According to r2SCAN, K2AgAuS2 in Amm2 has a V/N of 25.4 Å^3/atom.
According to r2SCAN, ZrW2O8 in C2/c has a V/N of 12.9 Å^3/atom. Measurements on ZrW2O8 (P213) find a volume of 17.44 Å³/atom (diffraction).
At the r2SCAN level, V4In2CN in P-3m1 shows a V/N of 13.1 Å^3/atom.
According to SevenNet-0 (machine-learned potential), Hf2Ta6SiGe3 in C2 has a V/N of 17.5 Å^3/atom.
At the r2SCAN level, Ca3Ga2P4 in C2/c shows a V/N of 22.3 Å^3/atom.
At the rev-vdW-DF2 level, Ge2SeTe in R3m shows a V/N of 26.8 Å^3/atom.
At the PBEsol level, MgCu3O4 in Cmmm (remark: doubtful) shows a V/N of 9.5 Å^3/atom.
At the PET-OMat-S (machine-learned potential) level, InAl4P5 in I-4 shows a V/N of 21.8 Å^3/atom.